PBEsol predicts that Ti$_2$TaNbNi$_2$Al$_{10}$ (space group I4/mmm) has an a-axis length of 5.347 Å, a lattice parameter c of 16.80 Å, a ρ of 5.233 g cm⁻³ and a mean nearest-neighbour distance of 2.672 Å. r2SCAN gives WMnFeGa (space group P4222) (at 10 GPa) an a-axis length of 5.783 Å, a lattice parameter c of 5.770 Å, a ρ of 12.54 g cm⁻³, a mean nearest-neighbour distance of 2.492 Å, a d$_{min}$(Mn–first shell) of 2.481 Å and a maximum first-shell bond length around manganese of 2.524 Å. r2SCAN+rVV10 gives SnSi4C3Ge2 (space group Imm2) (-0.5% biaxial strain in the (100) plane) an a-axis length of 3.123 Å, a b-axis length of 3.210 Å, a lattice parameter c of 31.63 Å, a ρ of 4.319 g cm⁻³, a mean nearest-neighbour distance of 2.022 Å and a d$_{min}$(Si–first shell) of 1.803 Å. r2SCAN gives Mg3PN3 (space group P63/mmc) an a-axis length of 3.519 Å, a lattice parameter c of 16.88 Å, a ρ of 2.675 g cm⁻³, a mean nearest-neighbour distance of 1.864 Å, a d$_{min}$(N–first shell) of 1.629 Å and a maximum first-shell bond length around nitrogen of 2.049 Å. r2SCAN predicts that Ti6Al3C2N (space group P6322) (+0.75% biaxial strain in the (0001) plane) has an a-axis length of 5.304 Å, a lattice parameter c of 13.55 Å, a ρ of 4.085 g cm⁻³, a mean nearest-neighbour distance of 2.287 Å, a d$_{min}$(Al–first shell) of 2.856 Å and a maximum first-shell bond length around aluminum of 3.064 Å. HSE06 predicts that LiCd$_2$InSe$_4$ (space group I$\bar{4}$2m) (-3% biaxial strain in the (001) plane) has an a-axis length of 5.896 Å, a lattice parameter c of 12.44 Å, a ρ of 5.086 g cm⁻³, a mean nearest-neighbour distance of 2.563 Å, a d$_{min}$(Li–first shell) of 2.524 Å and a maximum first-shell bond length around lithium of 2.524 Å. PBEsol predicts that Co$_2$NiSn (space group P4/mmm) has an a-axis length of 3.662 Å, a lattice parameter c of 3.699 Å, a ρ of 9.883 g cm⁻³ and a mean nearest-neighbour distance of 2.590 Å. r2SCAN+D3(BJ) predicts that benzene (space group Pbca) (+0.75% biaxial strain in the (010) plane) has an a-axis length of 6.649 Å, a b-axis length of 7.252 Å, a lattice parameter c of 9.296 Å, a ρ of 1.157 g cm⁻³, a mean nearest-neighbour distance of 1.083 Å and a d$_{min}$(H–first shell) of 1.082 Å. In experiments on C6H6 (Pbca), a = 6.914, b = 7.476, c = 9.563 Å (150 K, diffraction, on the paper's own axes). r2SCAN+rVV10 gives SnGeO2 (space group Pc) (+1% biaxial strain in the (010) plane) an a-axis length of 4.942 Å, a b-axis length of 5.424 Å, a lattice parameter c of 5.209 Å, a ρ of 5.314 g cm⁻³, a mean nearest-neighbour distance of 1.963 Å and a d$_{min}$(Ge–first shell) of 1.888 Å. r2SCAN gives Mg2V3O8 (space group C2/m) an a-axis length of 10.55 Å, a b-axis length of 5.724 Å, a lattice parameter c of 4.784 Å, a ρ of 4.092 g cm⁻³, a mean nearest-neighbour distance of 1.874 Å and a lattice angle β of the conventional cell of 112.3 °. r2SCAN gives InAu2Bi (space group Pmmn) an a-axis length of 4.395 Å, a b-axis length of 5.567 Å, a lattice parameter c of 7.873 Å, a ρ of 12.38 g cm⁻³ and a mean nearest-neighbour distance of 2.838 Å. r2SCAN predicts that Cd$_2$Zn$_5$Te$_7$ (space group R3m) has an a-axis length of 4.403 Å, a lattice parameter c of 76.03 Å, a ρ of 5.639 g cm⁻³ and a mean nearest-neighbour distance of 2.669 Å. r2SCAN gives Hf$_2$InN (space group R3m) an a-axis length of 3.222 Å, a lattice parameter c of 22.26 Å, a ρ of 12.09 g cm⁻³ and a mean nearest-neighbour distance of 2.447 Å. HSE06 gives CuInTe2 (space group I-42d) (-2.25% uniaxial strain along [001]) an a-axis length of 6.299 Å, a lattice parameter c of 12.25 Å, a ρ of 5.925 g cm⁻³, a mean nearest-neighbour distance of 2.656 Å, a d$_{min}$(In–first shell) of 2.808 Å and a maximum first-shell bond length around indium of 2.808 Å. In the lab, unstrained CuInTe2 (chalcopyrite, I-42d) shows a density of 6.1 g/cm³. In the lab, unstrained CuInTe2 (tetragonal, I-42d) shows a = 6.179, c = 12.36 Å. r2SCAN predicts that SrCa$_3$Cu$_4$ (space group P3m1) has an a-axis length of 4.188 Å, a lattice parameter c of 14.53 Å, a ρ of 3.477 g cm⁻³ and a mean nearest-neighbour distance of 2.743 Å. PBEsol predicts that AuAg2S2 (space group C2/m) has an a-axis length of 12.50 Å, a b-axis length of 4.840 Å, a lattice parameter c of 7.297 Å, a ρ of 7.694 g cm⁻³, a mean nearest-neighbour distance of 2.376 Å and a lattice angle β of the conventional cell of 111.1 °.